First-principles data

1. cotunnite (lead dichloride), (010) face, thickness t = 9.0 Å: WC theoretical bandgap 3.5 eV; vs experimental value: PbCl2 (Pnma): band gap 4.86 eV (probably a direct gap, at an unstated temperature, from optical spectra, on microcrystals embedded in NaCl)
2. BaPbSn2F8, sheet: MS2 E_vac − E_VBM 6.2 eV
3. hexagonal diamond elemental silicon(10-10), H-terminated 6.7 Å slab: DFT-PBEsol theoretical min. direct gap 0.978 eV; vs experimental value: bulk Si (phase not stated): smallest direct gap 3.4 eV (4 K)
4. Co2PdNi2(110) in I4mm, thickness t = 3.5 Å: vdW-DF-cx (remark: doubtful: it includes the strain energy of another functional's geometry) E_surf 2.7 J/m²